Simulation summary

Fe2Li5O7 (space group C2/c, no. 15) by r2SCAN+U → net magnetic moment 0.0 μB/atom
BiMnO5P (space group P2_1/c, no. 14) by r2SCAN+U → volume 13 Å³/atom; vs experiment: volume = 13.35 Å³/atom (diffraction)
AuPS4 (space group Ibam, no. 72) by r²SCAN → formation energy -0.2 eV/atom
BaSnS2 (space group P21/c) by r²SCAN → electronic permittivity by r2SCAN 6.48
Ra3AsAt2I (space group Pmmm, no. 47) by r²SCAN → density 5.95 g/cm³
Mn5K2Sb4 (space group P-4m2, no. 115) by r²SCAN → computed band gap 0.6 eV
MgLi8Ge (space group R-3m, no. 166) by GGA-PBE → formation energy -0.1 eV/atom
LiBS2O8 (space group C2, no. 5) by r²SCAN → net magnetic moment 0.0 μB/atom
WTe2 (space group Pnma, no. 62) by r2SCAN+D4 → volume 27 Å³/atom
CaCu5-type Ir5Th, compare: mixture by PBEsol against the same mixture → energy in PBEsol above the mixture of its competing phases 48 meV per atom
AlAuHf (space group R3m, no. 160) by r²SCAN → density 11.91 g/cm³, cohesive energy 5.05 eV/atom, states at Fermi level 0.33 per eV per atom
BaS2 (space group C2/c, no. 15) by r2SCAN+rVV10 → shear modulus 14 GPa, Young's modulus 38 GPa
U3BaFr4O12 (space group Im-3, no. 204) by r²SCAN → volume 19 Å³/atom
SnAg2Te2 (space group P6_3/mmc, no. 194) by r2SCAN+rVV10 → formation energy -0.1 eV/atom
cubic perovskite CdRbF3 by HSE06 → volume 18 Å³/atom
Ir4RbSb2 (space group Cmmm, no. 65) by r2SCAN+rVV10 → net magnetic moment 0.0 μB/atom